Simulation summary

Q: What does MACE-MPA-0 (machine-learned potential) give for Li2PdPtZn4 (R-3m, no. 166) (-2% [11-20] uniaxial strain)?
A: The atomic volume is 14.2 A^3/atom.

Task: estimate the PBEsol result for Pb2SnS2Se (Imm2) (+1% uniaxial strain along [100]).
Answer: atomic volume 25.9 A^3/atom

Q: What does PET-OMAD-S (machine-learned potential) give for SnSi3 (P3m1) (+0.8% uniaxial strain along [11-20])?
A: The atomic volume is 23.3 A^3/atom.

Q: What does PBE give for SiGeSeS3 (P1)?
A: The atomic volume is 25.2 A^3/atom.

Q: What does PBEsol give for BIn2OZr4 (P-3m1, no. 164) (at 6 gigapascals)?
A: The atomic volume is 17.3 A^3/atom.

Q: What does PET-OMAD-S (machine-learned potential) give for PtRu (P4/mmm, no. 123) (+1.6% (001) biaxial strain)?
A: The atomic volume is 14.4 A^3/atom.

Q: What does PET-OMat-S (machine-learned potential) give for Br6K2SbTl (Fm-3m, no. 225)?
A: The atomic volume is 42.0 A^3/atom.

Q: What does PBE give for Fe2K9Sn2 (Cmcm, no. 63)?
A: The atomic volume is 44.4 A^3/atom.

Q: What does PBEsol give for HfZr (P-6m2, no. 187) (-3% (0001) biaxial strain)?
A: The atomic volume is 21.3 A^3/atom.

Task: estimate the MACE-MPA-0 (machine-learned potential) result for orthorhombic platinum monosilicide (+1% [100] uniaxial strain).
Answer: atomic volume 15.2 A^3/atom
Experimentally, unstrained PtSi (Pnma) has a volume of 14.79 Å³/atom (diffraction).

Task: estimate the PBEsol result for Bi2OSr4 (I4/mmm, no. 139).
Answer: atomic volume 30.8 A^3/atom

Q: What does PBE+U give for Gd2Co3Ge5 (Ibam)?
A: The atomic volume is 16.7 A^3/atom.